* Ag1 Au1 Te1 Y2 (space group P-6m2, no. 187), at 3 GPa: GGA-PBEsol (remark: without LO-TO splitting) highest Γ-point phonon frequency 209 cm^-1
* LiO (space group P-6m2), at 8 GPa: GGA-PBEsol (remark: without LO-TO splitting) highest Γ-point phonon frequency 858 cm^-1; vs observed: LiO (P63/mmc) at ambient pressure: highest zone-centre phonon 790 cm⁻¹ (powder, Raman)
* TiMoN (space group P4/nmm): r²SCAN (remark: without LO-TO splitting) highest Γ-point phonon frequency 619 cm^-1
* ordered Hf$_2$In$_{0.5}$Ga$_{0.5}$C (space group P-6m2, no. 187): HSE (remark: without LO-TO splitting) highest Γ-point phonon frequency 614 cm^-1
* NbIrCo4 (space group F-43m): PET-OMat-S (machine-learned potential) (remark: without LO-TO splitting) highest Γ-point phonon frequency 358 cm^-1
* Al1 Ca1 Ga1 Po4 (space group I222, no. 23): r²SCAN (remark: without LO-TO splitting) highest Γ-point phonon frequency 289 cm^-1
* Cd3Zn3SeTe5 (space group P3m1), at 1 GPa: GGA-PBEsol (remark: without LO-TO splitting) highest Γ-point phonon frequency 221 cm^-1
* Ba2 Cl1 H3 (space group P-3m1, no. 164): SevenNet-0 (machine-learned potential) (remark: without LO-TO splitting) highest Γ-point phonon frequency 885 cm^-1
* N1 P3 Pt2 (space group P2$_1$, no. 4), -4.5% uniaxial strain along [010]: r²SCAN (remark: without LO-TO splitting) highest Γ-point phonon frequency 747 cm^-1
* As1 Ca2 Rh3 (space group R-3m, no. 166): r²SCAN (remark: without LO-TO splitting) highest Γ-point phonon frequency 267 cm^-1
* Al1 H5 Rb2 (space group P4/mmm, no. 123): GGA-PBEsol (remark: without LO-TO splitting) highest Γ-point phonon frequency 1464 cm^-1
* Ga1 Sc1 Zr1 (space group I4mm, no. 107): PET-OMat-S (machine-learned potential) (remark: without LO-TO splitting) highest Γ-point phonon frequency 224 cm^-1
* Al1 Cs1 Te2 (space group Ama2, no. 40): GGA-PBEsol (remark: without LO-TO splitting) highest Γ-point phonon frequency 363 cm^-1
* In2 Ir1 Rh1 (space group Fm-3m, no. 225): PET-MAD-S 1.6 (machine-learned potential) (remark: without LO-TO splitting) highest Γ-point phonon frequency 171 cm^-1
* CaAuSi2 (space group P63/mmc): SOGGA (remark: without LO-TO splitting) highest Γ-point phonon frequency 285 cm^-1
* Se1 Ti1 (space group P6$_3$/mmc, no. 194), -0.5% uniaxial strain along [0001]: r²SCAN (remark: without LO-TO splitting) highest Γ-point phonon frequency 267 cm^-1
* Ir1 Ni1 (space group Pmmn, no. 59): MACE-MPA-0 (machine-learned potential) (remark: without LO-TO splitting) highest Γ-point phonon frequency 212 cm^-1
* Mg1 O8 P2 Sn1 (space group C2/m, no. 12), -0.5% biaxial strain in the (100) plane: r²SCAN (remark: without LO-TO splitting) highest Γ-point phonon frequency 1249 cm^-1
* Ge8 Pb1 Si3 (space group P3m1, no. 156), at 4 GPa: PET-OMAD-S (machine-learned potential) (remark: without LO-TO splitting) highest Γ-point phonon frequency 402 cm^-1
* C1 Ge1 Nb1 Zr1 (space group P-6m2, no. 187): MACE-MPA-0 (machine-learned potential) (remark: without LO-TO splitting) highest Γ-point phonon frequency 508 cm^-1
* ordered K$_{0.5}$Li$_{0.5}$CuBr$_2$ (space group I222, no. 23), -0.5% uniaxial strain along [010]: GGA-PBEsol (remark: without LO-TO splitting) highest Γ-point phonon frequency 304 cm^-1
* La3 O1 Zn1 (space group Pm-3m, no. 221): vdW-DF2 (remark: without LO-TO splitting) highest Γ-point phonon frequency 346 cm^-1
* purple plague (AuAl2) (space group Fm-3m), +2.4% biaxial strain in the (001) plane, other dimensions held: HSE (remark: without LO-TO splitting) highest Γ-point phonon frequency 246 cm^-1
* In3 N1 Sb2 (space group I-4m2, no. 119): PET-OMAD-S (machine-learned potential) (remark: without LO-TO splitting) highest Γ-point phonon frequency 346 cm^-1